Computed values

zinc blende cadmium selenide
functional: DFT (r2SCAN)
remark: without LO-TO splitting
highest Γ-point phonon frequency: 164 cm^-1
expt.: zone-centre TO phonon = 169 cm⁻¹ (zincblende, 300 K)

Rh3Au (Cmmm)
functional: PET-OMAD-S (machine-learned potential)
remark: without LO-TO splitting
highest Γ-point phonon frequency: 238 cm^-1

AuPtLa₂ (Pmc2₁)
functional: PET-OMat-S (machine-learned potential)
remark: without LO-TO splitting
highest Γ-point phonon frequency: 120 cm^-1

Ba2GaNbO6 (P4/mmm), -2.4% uniaxial strain along [100]
functional: MACE-MPA-0 (machine-learned potential)
remark: without LO-TO splitting
highest Γ-point phonon frequency: 642 cm^-1

Y₃P₂ (R-3m)
functional: MACE-MPA-0 (machine-learned potential)
remark: without LO-TO splitting
highest Γ-point phonon frequency: 290 cm^-1

carbon disulphide (P4₂/mnm), under 3 GPa pressure
functional: DFT (LDA)
remark: without LO-TO splitting
highest Γ-point phonon frequency: 1525 cm^-1
expt.: CS2 (Cmce) at ambient pressure: highest zone-centre phonon = 1530 cm⁻¹ (ATR infrared)

RhMn₅ (P4/mmm)
functional: DFT (PBEsol)
remark: without LO-TO splitting
highest Γ-point phonon frequency: 266 cm^-1

MgLa2TaO6 (R-3)
functional: PET-OMat-S (machine-learned potential)
remark: without LO-TO splitting
highest Γ-point phonon frequency: 691 cm^-1